First-principles data

| Crystal | Symmetry | System | Method | Result | measured |
|---|---|---|---|---|---|
| TbCuZn | Pnma | - | PBE | ΔE vs. competing phases -2 meV per atom | - |
| LaZr4Zn8 | P6/mmm | - | r2SCAN | density 7.16 g/cm^3; cohesive energy (E_coh) 3.27 eV/atom; density of states at the Fermi energy 0.64 per eV per atom | - |
| VRh3 | Pm-3m | - | r2SCAN | density 11.11 g/cm^3; ΔE vs. competing phases 9 meV per atom; cohesive energy (E_coh) 5.66 eV/atom; density of states at the Fermi energy 0.52 per eV per atom | - |
| LiFe2O2(BO3) | P2/m | - | r²SCAN+U | volume 9 Å^3/atom | - |
| Sr2Ni2O5 | Pbam | - | r2SCAN | ΔEf -2.0 eV/atom | - |
| rock-salt CsF | - | - | r²SCAN0 | magnetization M 0.0 μB/atom | - |
| K2PdBi2 | Cmcm | - | r²SCAN+rVV10 | ΔEf -0.5 eV/atom | - |
| K2LiTlCl6 | Fm-3m | - | an optimally tuned hybrid with spin-orbit coupling | calculated energy band gap 4.6 eV | - |
| La5Ru2Tl | I4/mcm | - | PBE | magnetization M 0.0 μB/atom | - |
| Fe2Zn | Fd-3m | - | PBE | density 7.76 g/cm^3; ΔE vs. competing phases 192 meV per atom; cohesive energy (E_coh) 3.47 eV/atom; density of states at the Fermi energy 0.92 per eV per atom | - |
| Rb3CuZrS4 | Cm | - | r2SCAN | ΔEf -1.4 eV/atom | - |
| SrHfO3 | R-3c | - | DD-r²SCANH with spin-orbit coupling | excess of the smallest direct bandgap over the fundamental bandgap at the DD-r2SCANH level 0.00 eV | - |
| ScHCl2 | P63/mmc | - | G0W0 with the Bethe-Salpeter equation (from r²SCAN) | calculated optical gap E_opt from G_0W_0 plus the Bethe-Salpeter equation 4.44 eV; lowest zero-momentum exciton energy EX (G0W0/BSE) 4.46 eV; calculated exciton binding energy included in the optical gap 0.63 eV | - |
| ordered In0.75Ga0.25P | P-43m | - | r2SCAN | density 4.60 g/cm^3; ΔE vs. competing phases 19 meV per atom; cohesive energy (E_coh) 3.34 eV/atom | - |
| TiSiTe3 | P-1 | - | r2SCAN | calculated smallest direct band-gap energy Eg,dir 0.25 eV | - |
| Na2LiDyCl6 | R3 | ion: Li, by: interstitial | the learned potential PET-OMat (on structures that it relaxed and DFT didn't) | ML-potential diffusion barrier for interstitial Li 0.51 eV; energy barrier for interstitial lithium migration in three dimensions from a machine-learned interatomic potential 0.65 eV | - |
| CrGa | Fd-3m | - | HSE06+D3 | ΔEf 0.0 eV/atom | - |
| Mn6RhGa | P4/mmm | - | r2SCAN | magnetization M 0.0 μB/atom | - |
| CeOF2 | P21/c | without spin polarization | r2SCAN | density 6.31 g/cm^3; cohesive energy (E_coh) 6.03 eV/atom | - |
| TlScSe2 | R-3m | element: Tl | PBEsol, harmonic | one-dimensional root mean square displacement of thallium atoms at 298 K (PBEsol) 0.148 angstrom | - |
| ZnGeP2 | P-4m2 | - | r²SCAN+rVV10 | volume 20 Å^3/atom | ZnGeP2 (I-42d): volume 20.05 Å³/atom (diffraction) |
| HoOBr | P4/nmm | - | PBE | ΔEf -2.9 eV/atom | - |
| Ti4Cu2Al3B10 | Cmmm | without spin polarization | r2SCAN | elastic shear modulus 161 GPa; Young's modulus 383 GPa | - |
| ScCo3B2 | P6/mmm | - | PBEsol, harmonic | lowest non-acoustic phonon frequency at Γ using the PBEsol functional (negative values denote imaginary modes) 163 1/cm; highest Γ-point phonon frequency without LO-TO splitting (PBEsol) 688 1/cm; min ωph(q) over cell-doubling q (PBEsol, < 0 if imaginary) -57 1/cm; most negative phonon frequency (PBEsol, 0 if no imaginary modes) -57 1/cm; highest phonon frequency calculated with PBEsol 726 1/cm | - |
| La2PtI2 | R-3m | - | r²SCAN+rVV10 | volume 35 Å^3/atom | - |
| Mn2CoGa | R-3m | double counting: fixed, kelvin: 600 | PBEsol+DMFT at 600 K with a fixed double counting | proportion of states on the magnetic ions at the poorer edge of the DMFT band gap, defined as 0 if the gap is absent or set by a broad band 0.0 % | - |
| Li3FeF6 | P-31c | - | r²SCAN+U | lowest energy among non-FM spin configurations, referenced to FM -1 meV per magnetic atom | - |
| monoclinic LiYO2 | P21/c | - | r2SCAN | volume 13 Å^3/atom | volume 12.87 Å³/atom (diffraction) |
| CaCr2P2 | I4/mmm | - | r2SCAN | highest magnetic moment on any atom 2.65 μ_B; magnetization 0.00 T; absolute spin polarisation at the Fermi level 0.0 %; lowest energy among non-FM spin configurations, referenced to FM -130 meV per magnetic atom | - |
| ordered NbBr3.5Cl0.5 | Cc | - | HSE06 | calculated energy band gap 1.2 eV | - |
| K3Mn2SbO6 | C2/m | - | r²SCAN+U | magnetization M 0.0 μB/atom | - |
| CoMnO3 | C2/m | - | PBE+U | magnetization M 0.0 μB/atom | CoMnO3 (ilmenite, R-3): saturation moment per atom 0.14 μB (approximate, per formula unit) |